intermetallic Ti<sub>3</sub>Fe<sub>2</sub>Al (space group P4/mmm) by DFT-r2SCAN => theoretical band-gap energy 0.00 eV
hafnium disilicide (space group C2/c), gallium substitutional on silicon (next to 4 Hf and 4 Si), 1 in 20 by vdW-DF2 => DOS within ~0.4 eV of E<sub>F</sub> 0.224 states/eV per atom
intermetallic SrNiAl<sub>2</sub> (space group Cmcm), thallium substitutional on aluminum, 1 in 16 by DFT-r2SCAN => a-axis length 4.124 angstrom, b lattice parameter 11.37 angstrom, c-axis lattice parameter 7.195 angstrom, doped-site bond distance d<sub>avg</sub>, averaged over the 6 nearest neighbours 2.784 angstrom, relative change in volume per atom 0.985 %
diindium tritelluride (space group C2/m), freestanding sheet, 1 layer by HSE06+D3 => electron affinity 3.84 eV
intermetallic Sr<sub>3</sub>Mg<sub>2</sub>Au<sub>3</sub>Sn (space group Amm2), (010)-oriented surface, 13.5 Å film by DFT-r2SCAN => DOS within ~0.2 eV of E<sub>F</sub> 0.590 states/eV per atom
titanium molybdenum carbide (Ti<sub>2</sub>MoC<sub>3</sub>) (space group Pnma) by DFT-r2SCAN => theoretical band-gap energy 0.00 eV
intermetallic SrMg<sub>4</sub>AgZn<sub>2</sub> (space group R-3m), indium substitutional on silver, 1 in 4 by DFT (LDA) => DOS within ~0.4 eV of E<sub>F</sub> 0.435 states/eV per atom
strontium gallate (space group Fd-3m) by r2SCAN+D3(BJ)-ATM => m<sub>e</sub>* 0.30 m_e
tin platinum sulfide (Sn<sub>2</sub>PtS<sub>6</sub>) (space group C2/m), freestanding sheet, 2 layers by optB88-vdW => theoretical band-gap energy 1.47 eV
ZrCoPt2, (100) film, about 8 Å thick ({110} on the underlying tetragonal axes) by DFT (LDA) => DOS within ~0.2 eV of E<sub>F</sub> 0.994 states/eV per atom, spin polarisation in the vicinity of the Fermi level -38.24 %, maximum spin magnetic moment on a single atom 1.623 μ_B
lanthanum yttrium tin oxide (La<sub>2</sub>Y<sub>2</sub>Sn<sub>2</sub>O) (space group I4/mmm), neutral oxygen vacancy, 35-atom cell by DFT-r2SCAN => DOS within ~0.4 eV of E<sub>F</sub> 0.836 states/eV per atom
Zr2NiSi2 (space group C2/m) by DFT-HSE06 => DOS within ~0.4 eV of E<sub>F</sub> 0.388 states/eV per atom
U2SbAsSe2 (space group P21/m), (010) surface, 8.0 Å film by PBEsol+SOC (remark: doubtful: differences from other cells or methods may come from unequal k-meshes, smearings or other settings) => net spin moment 0.60 μ_B/atom
barium metatantalate (space group P-31m) by DFT-HSE06 => ΔE<sub>f</sub> -3.15 eV per atom
MgCo6P4 (space group P-6m2) by PBEsol+DMFT => largest long-lived d-shell local moment in the paramagnetic state 0.170 μ_B, maximum equal-time d-shell moment 1.369 μ_B
americium dioxide (space group Fm-3m), neutral americium vacancy, 24-atom cell by DFT-r2SCAN => net spin magnetisation per cell 31 μ_B, maximum spin magnetic moment on a single atom 5.014 μ_B
Nb3SnC (space group Cmcm) by MS-B86bl => DOS within ~0.4 eV of E<sub>F</sub> 0.562 states/eV per atom
calcium copper arsenide (CaCu<sub>2</sub>As<sub>2</sub>) (space group Cmme), zinc substitutional on copper (5-fold site), 1 in 12 by DFT-PBEsol => substitution energy E<sub>sub</sub> 0.22 eV
Ga2Al (space group P4/mmm), Ge substituting for Ga, 1 in 36 by DFT-HSE06 => DOS within ~0.4 eV of E<sub>F</sub> 0.347 states/eV per atom
Ti3CN2 (space group P4/nmm), (100) surface, 6.0 Å film by HSE12s (remark: doubtful: it includes the strain energy of another functional's geometry) => surface energy per unit area 3.47 J/m^2
intermetallic MnCo<sub>3</sub>Ga<sub>2</sub> (space group Cmmm) by PBEsol+DMFT => largest long-lived d-shell local moment in the paramagnetic state 3.307 μ_B, maximum equal-time d-shell moment 3.513 μ_B
nickel lead fluoride (NiPbF<sub>6</sub>) (space group R-3), (10-10)-oriented surface, 6.0 Å film by DFT-PBEsol => maximum spin magnetic moment on a single atom 1.659 μ_B
FeGeK<sub>2</sub>Te<sub>4</sub> (space group I-42m) by r2SCAN+rVV10 => maximum spin magnetic moment on a single atom 3.501 μ_B
3R-gallium(II) selenide by DFT-HSE06 => theoretical largest spacing between adjacent energy levels near the Fermi level 1.846 eV, theoretical E<sub>gap</sub> (HOMO-LUMO) 1.846 eV; vs expt.: band gap = 2.1 eV (Photoluminescence)
Al<sub>4</sub>As<sub>4</sub>CdS (space group R3m), zinc substitutional on aluminum (site 3 of 4), 1 in 16 by DFT (LDA) (remark: doubtful: the moment doesn't fit the electron count, so bands are partly filled on this k-mesh) => theoretical largest spacing between adjacent energy levels near the Fermi level 1.213 eV, theoretical E<sub>gap</sub> (HOMO-LUMO) 0.000 eV
S<sub>6</sub>Se<sub>2</sub>Sn<sub>3</sub>Zr (space group P3m1), phosphorus substitutional on sulfur (site 4 of 6), 1 in 18 by r2SCAN+D3(BJ) => substitution energy E<sub>sub</sub> 2.30 eV
intermetallic Zr<sub>4</sub>Au<sub>3</sub>In (space group P4/mmm), neutral zirconium-on-indium antisite, 32-atom cell, from the pure elements by r2SCAN+SOC => formation enthalpy 1.01 eV
WMoS2Te2 (space group Pm) by optB88-vdW => theoretical largest spacing between adjacent energy levels near the Fermi level 0.530 eV, theoretical E<sub>gap</sub> (HOMO-LUMO) 0.530 eV
delta-strontium metasilicate, potassium substitutional on strontium (site 3 of 3), 1 in 6 by DFT-r2SCAN => net spin magnetisation per cell 1 μ_B, maximum spin magnetic moment on a single atom 0.244 μ_B
intermetallic RuRh<sub>3</sub> (space group Pm-3m), neutral rhodium vacancy, 32-atom cell by revTPSS => DOS within ~0.4 eV of E<sub>F</sub> 1.272 states/eV per atom
intermetallic BaPtZn (space group P6<sub>3</sub>/mmc) by rev-vdW-DF2 (remark: doubtful) => DOS within ~0.4 eV of E<sub>F</sub> 0.399 states/eV per atom
MgYAl4 (space group P-3m1) by TM => DOS within ~0.4 eV of E<sub>F</sub> 0.455 states/eV per atom